Computed values

Q: What does PBEsol give for the Y-Ir-Zn compound Y5IrZn4 [P4/mmm, No. 123] (remark: without LO-TO splitting)?
A: The highest phonon wavenumber at q = 0 (without LO–TO splitting) is 199 cm^-1.

Q: What does optPBE-vdW give for the Co-Pt-Cu compound CoPtCu4 [P-3m1, No. 164]?
A: The electronic density of states near the Fermi level (within about 0.2 eV) is 0.566 states/eV per atom, the spin polarization around the Fermi energy is -42.27 % and the maximum atom-resolved spin moment is 1.565 Bohr magnetons.

Task: estimate the HSE06 result for Cu2CdGeSTe3 [Cm, No. 8].
Answer: unit-cell parameter a 8.495 Å, lattice constant b 8.566 Å, lattice parameter c 7.134 Å, crystallographic density D_x 5.704 g cm⁻³, avg. NN distance r_NN 2.450 Å and average distance from Cu to its 4 nearest neighbors 2.535 Å

Q: What does PBEsol give for a (100) slab of cesium zinc tin telluride Cs2ZnSnTe4 [I-42m, No. 121] (d_slab = 13.5 Å)?
A: The electron affinity is 4.0 eV.

Task: estimate the r2SCAN result for the point defect Sb(Al)^0 (next to 1 As and 3 Sb) in InAl3As2Sb2 [R3m, No. 160] (32-atom supercell, referenced to the pure elements) (remark: doubtful).
Answer: formation energy 2.4 eV

Q: What does r2SCAN give for a (110) slab of Sc-Rh-Zn compound Sc2RhZn [Fm-3m, No. 225] (d_slab = 4.6 Å)?
A: The calculated VBM–CBM gap is 0.0 eV.

Q: What does r2SCAN give for a neutral Ag-on-Ti antisite in K2Ag2TiS4 [C222] (36-atom cell)?
A: The average outward displacement of the defect's nearest neighbors is 0.204 Å and the maximum host-atom displacement is 0.212 Å.

Task: estimate the r2SCAN result for a neutral O vacancy (next to 3 Mg and 1 Sn) in Mg2Sn2GeO8 [C2/m] (26-atom cell, from the pure elements).
Answer: formation energy 4.3 eV

Q: What does r2SCAN give for Cu4Ga3FeS8 [C2]?
A: The average distance from Ga to its 4 nearest neighbors is 2.292 Å and the average distance from Fe to its 4 nearest neighbors is 2.287 Å.

Task: estimate the LDA result for the point defect Bi(Se) (site 5 of 5) in TiPt3S3Se5 [Cm, No. 8] (1-in-10 replacement).
Answer: calculated HOMO-LUMO gap 0.000 eV

Q: What does PBEsol give for Na2NiCrF7 [Imma]?
A: The mean atomic volume is 12 A^3/atom.
Experiment gives it a volume of 12.37 Å³/atom (diffraction).

Q: What does PBEsol give for the Ti-Nb-Mo compound TiNb2Mo6 [P-1, No. 2]?
A: The ΔH_f is -0.1 eV/atom.

Task: estimate the PBEsol result for LiCaBi [Pnma].
Answer: unit-cell parameter a 7.695 Å, lattice constant b 4.687 Å, lattice parameter c 8.399 Å, crystallographic density D_x 5.613 g cm⁻³, avg. NN distance r_NN 2.956 Å and minimum atomic pair distance r_min 2.820 Å
In the lab, LiCaBi (Pnma) shows a = 7.729, b = 4.713, c = 8.422 Å (on the paper's own axes).

Task: estimate the EV93 result for the Ba-Mg-Au-Al compound Ba2MgAu6Al [R-3m, No. 166].
Answer: electronic density of states near the Fermi level (within about 0.2 eV) 0.440 states/eV per atom

Q: What does r²SCAN+rVV10 give for the W-Ru-Ni compound W2RuNi [I4/mmm, No. 139]?
A: The electronic density of states near the Fermi level (within about 0.2 eV) is 0.433 states/eV per atom and the avg. Fermi velocity v_F is 6.805 10⁵ m/s.

Task: estimate the r2SCAN result for Cu2GeSe3 [P31m].
Answer: electronic density of states near the Fermi level (within about 0.4 eV) 0.441 states/eV per atom